## Mn2U (space group C2/m)
r2SCAN results
largest local moment: 3.84 μB
magnetization: 0.00 T
magnitude of the spin polarization at the Fermi level: 0.0 %

## VTl2F6 (space group I4/mmm)
r²SCAN+U results
remark: the magnetic order is undecided
largest local moment: 0.79 μB
magnetization: 0.08 T
energy advantage of parallel spin alignment over the best alternative arrangement: 0.0 meV per magnetic atom

## RuSrOF4 (space group C2/c)
r2SCAN results
largest local moment: 0.78 μB
magnetization: 0.00 T
energy advantage of parallel spin alignment over the best alternative arrangement: -135 meV per magnetic atom

## Zn2Cu2PtGd (space group Amm2)
r²SCAN+rVV10 results
largest local moment: 7.12 μB
magnetization: 0.92 T
magnitude of the spin polarization at the Fermi level: 11 %
energy advantage of parallel spin alignment over the best alternative arrangement: 7 meV per magnetic atom

## La2CoTiO6 (space group P21/c)
r²SCAN+U results
largest local moment: 2.61 μB
magnetization: 0.00 T
energy advantage of parallel spin alignment over the best alternative arrangement: -4 meV per magnetic atom
lab value: ordered moment = 2.88 μB (for Co, 1.5 K, neutron powder diffraction)

## GaNi7 (space group Fm-3m)
PBE results
largest local moment: 0.62 μB
magnetization: 0.42 T
magnitude of the spin polarization at the Fermi level: 67 %
energy advantage of parallel spin alignment over the best alternative arrangement: 15 meV per magnetic atom

## CrCuTe2 (space group Fd-3m)
r2SCAN results
largest local moment: 3.40 μB
magnetization: 0.42 T
magnitude of the spin polarization at the Fermi level: 30 %
energy advantage of parallel spin alignment over the best alternative arrangement: 43 meV per magnetic atom

## Ni6MnGeTe (space group Cmcm)
r²SCAN+rVV10 results
remark: the magnetic order is undecided
largest local moment: 3.60 μB
magnetization: 0.00 T
magnitude of the spin polarization at the Fermi level: 0.0 %
energy advantage of parallel spin alignment over the best alternative arrangement: -0.4 meV per magnetic atom

## BiEuO2I (space group Cmcm)
PBE results
largest local moment: 6.60 μB
magnetization: 0.70 T
magnitude of the spin polarization at the Fermi level: 86 %
energy advantage of parallel spin alignment over the best alternative arrangement: 2 meV per magnetic atom

## AgNi2Mg2Gd4 (space group Cmmm)
r2SCAN results
largest local moment: 7.20 μB
magnetization: 1.63 T
magnitude of the spin polarization at the Fermi level: 17 %
energy advantage of parallel spin alignment over the best alternative arrangement: 0.1 meV per magnetic atom

## Fe8V2Nb2Y (space group P6/mmm)
r2SCAN results
largest local moment: 2.74 μB
magnetization: 0.00 T
magnitude of the spin polarization at the Fermi level: 0.0 %

## MnFeAs (space group Pnma)
r2SCAN results
largest local moment: 3.88 μB
magnetization: 0.51 T
magnitude of the spin polarization at the Fermi level: 5 %
energy advantage of parallel spin alignment over the best alternative arrangement: -27 meV per magnetic atom
lab value: MnFeAs (tetragonal, P4/nmm): ordered moment = 3.6 μB (for Mn, 290 K)

## Li10Ge5IrO18 (space group P2/c)
r2SCAN results
remark: the magnetic order is undecided
largest local moment: 0.34 μB
magnetization: 0.04 T
magnitude of the spin polarization at the Fermi level: 100 %

## WMnTbO6 (space group P21/c)
r²SCAN+U results
remark: 4f moments left out
largest local moment: 3.24 μB
magnetization: 0.44 T
energy advantage of parallel spin alignment over the best alternative arrangement: 1 meV per magnetic atom

## Fe2CaO4 (space group R3m)
r²SCAN+U results
largest local moment: 3.92 μB
magnetization: 0.69 T
energy advantage of parallel spin alignment over the best alternative arrangement: -97 meV per magnetic atom
lab value: Fe2CaO4 (Pnma): ordered moment = 4 μB (for Fe, 4.2 K)

## FeTi2Si2 (space group P4/mbm)
r2SCAN results
largest local moment: 2.25 μB
magnetization: 0.00 T
magnitude of the spin polarization at the Fermi level: 0.0 %
energy advantage of parallel spin alignment over the best alternative arrangement: -39.4 meV per magnetic atom

## PuLi2O3 (space group Cmmm)
r2SCAN results
remark: the magnetic order is undecided
largest local moment: 3.57 μB
magnetization: 0.63 T
energy advantage of parallel spin alignment over the best alternative arrangement: 0.0 meV per magnetic atom

## Al2ZnCu3Mn2 (space group P-4m2)
r2SCAN results
largest local moment: 3.76 μB
magnetization: 0.85 T
magnitude of the spin polarization at the Fermi level: 5 %
energy advantage of parallel spin alignment over the best alternative arrangement: 117 meV per magnetic atom

## Ir4Cr3O14 (space group Pnnm)
r²SCAN+U results
remark: the magnetic order is undecided
largest local moment: 2.24 μB
magnetization: 0.00 T
magnitude of the spin polarization at the Fermi level: 0.0 %
energy advantage of parallel spin alignment over the best alternative arrangement: -34 meV per magnetic atom

## K2AgSe2O8 (space group C2/m)
r2SCAN results
largest local moment: 0.45 μB
magnetization: 0.00 T
energy advantage of parallel spin alignment over the best alternative arrangement: -34 meV per magnetic atom

## Co4MgF10 (space group C2)
r²SCAN+U results
largest local moment: 2.65 μB
magnetization: 0.41 T
energy advantage of parallel spin alignment over the best alternative arrangement: -10 meV per magnetic atom

## CuLi4F7 (space group F-43m)
r2SCAN results
largest local moment: 1.25 μB
magnetization: 0.00 T
energy advantage of parallel spin alignment over the best alternative arrangement: -4 meV per magnetic atom

## V2TiCl6 (space group P-31c)
r²SCAN+U+rVV10 results
largest local moment: 2.46 μB
magnetization: 0.00 T
energy advantage of parallel spin alignment over the best alternative arrangement: -16 meV per magnetic atom

## alpha-NaFeO2-type CeKS2
r2SCAN results
largest local moment: 1.00 μB
magnetization: 0.10 T
energy advantage of parallel spin alignment over the best alternative arrangement: 0.0 meV per magnetic atom
lab value: ordered moment = 0.32 μB (delafossite, rhombohedral, for Ce, 0.072 K, neutron powder diffraction)